Simulation summary

We ran PET-OMAD-S (machine-learned potential) on NbW₄Mo (space group No. 12) (at 2 GPa) (remark: without LO-TO splitting) and found that its highest optical phonon frequency at Γ is 265 cm⁻¹.
When CoNi₂ (space group No. 139) (+1% biaxial strain in the (001) plane) is calculated with SevenNet-0 (machine-learned potential) (remark: without LO-TO splitting), the highest optical phonon frequency at Γ is 273 cm⁻¹.
We ran GGA-PBEsol on Ga₄BAs₅ (space group No. 160) (+1% uniaxial strain along [11-20], other dimensions held) (remark: without LO-TO splitting) and found that its highest optical phonon frequency at Γ is 613 cm⁻¹.
We ran r²SCAN+D3(BJ) on Hf₄SSe₇ (space group No. 156) (remark: without LO-TO splitting) and found that its highest optical phonon frequency at Γ is 306 cm⁻¹.
When SrZnGa2O5 (space group C2) is calculated with r²SCAN+D4 (remark: without LO-TO splitting), the highest optical phonon frequency at Γ is 788 cm⁻¹.
We ran r²SCAN+rVV10 on Sn₂Hg₂STe₂Se (space group No. 6) (remark: without LO-TO splitting) and found that its highest optical phonon frequency at Γ is 208 cm⁻¹.
We ran SevenNet-0 (machine-learned potential) on Sr2Sc3InO8 (space group Cm) (+2.25% biaxial strain in the (100) plane) (remark: without LO-TO splitting) and found that its highest optical phonon frequency at Γ is 606 cm⁻¹.
When TaNb2Au6Ga3 (space group Cmmm) is calculated with r²SCAN (remark: without LO-TO splitting), the highest optical phonon frequency at Γ is 195 cm⁻¹.
When Tl₂BaCd₂O₄ (space group No. 12) is calculated with HSE06 (remark: without LO-TO splitting), the highest optical phonon frequency at Γ is 488 cm⁻¹.
When MgAg2SiTe4 (space group I-4) is calculated with r²SCAN (remark: without LO-TO splitting), the highest optical phonon frequency at Γ is 338 cm⁻¹.
We ran BEEF-vdW on AgZr2Al (space group P4/mmm) (remark: without LO-TO splitting) and found that its highest optical phonon frequency at Γ is 298 cm⁻¹.
We ran HISS on tetragonal diplatinum silicide (+1.8% shear strain between [110] and [001]) (remark: without LO-TO splitting) and found that its highest optical phonon frequency at Γ is 345 cm⁻¹.
We ran B1WC on HfNH (space group No. 216) (remark: without LO-TO splitting) and found that its highest optical phonon frequency at Γ is 1218 cm⁻¹.
When chalcopyrite copper indium sulfide (space group No. 122) is calculated with GGA-PBEsol (remark: without LO-TO splitting), the highest optical phonon frequency at Γ is 319 cm⁻¹. As measured, CuInS2 (I-42d) has a highest zone-centre phonon of 328 cm⁻¹ (infrared spectroscopy).
We ran GGA-PBEsol on AgBS₂ (space group No. 12) (remark: without LO-TO splitting) and found that its highest optical phonon frequency at Γ is 938 cm⁻¹.
We ran HSE06 on YFeSi (space group No. 129) (remark: without LO-TO splitting) and found that its highest optical phonon frequency at Γ is 386 cm⁻¹.
When δ1-molybdenum mononitride is calculated with LDA (remark: without LO-TO splitting), the highest optical phonon frequency at Γ is 521 cm⁻¹.
We ran HSE06 on In₂Sc₃N₅ (space group No. 12) (remark: without LO-TO splitting) and found that its highest optical phonon frequency at Γ is 609 cm⁻¹.
We ran r²SCAN+D3(BJ) on BiSAt (space group No. 11) (remark: without LO-TO splitting) and found that its highest optical phonon frequency at Γ is 250 cm⁻¹.
We ran HSE06 on BaPt₃Ag₂ (space group No. 191) (remark: without LO-TO splitting) and found that its highest optical phonon frequency at Γ is 203 cm⁻¹.
We ran PET-OMat-S+D3(BJ) (machine-learned potential) on chalcostibite copper antimony disulfide (space group No. 62) (-2.4% biaxial strain in the (001) plane, other dimensions held) (remark: without LO-TO splitting) and found that its highest optical phonon frequency at Γ is 376 cm⁻¹. Measurements on CuSbS2 (orthorhombic chalcostibite, Pnma) find a highest zone-centre phonon of 332 cm⁻¹ (film, Raman spectroscopy).
We ran GGA-PBEsol on LiNb3O8 (space group Cm) (at 2 GPa) (remark: without LO-TO splitting) and found that its highest optical phonon frequency at Γ is 957 cm⁻¹.
When AgAuSe2 (space group C2/m) is calculated with HISS (remark: doubtful: it relaxed to a cell whose proportions differ from the given one's by over 8%; without LO-TO splitting), the highest optical phonon frequency at Γ is 243 cm⁻¹.
When Li₂MgZnAs₂ (space group No. 115) is calculated with r²SCAN (remark: without LO-TO splitting), the highest optical phonon frequency at Γ is 414 cm⁻¹.